Experiment gives WN (P-6m2) a volume of 10.23 Å³/atom (diffraction). With DFT (PBEsol), we obtain for WN in F-43m a cell volume per atom of 12.4 Å^3/atom. With DFT (PBE), we obtain for Si5GeN8 in Pm an a-axis lattice constant of 7.718 angstrom, a unit-cell edge length b of 2.955 angstrom, a c-axis lattice parameter of 7.741 angstrom, a crystallographic density D_x of 3.523 g/cc, a ⟨d_NN⟩ of 1.750 angstrom and a lattice parameter β (conventional cell) of 119.8 °.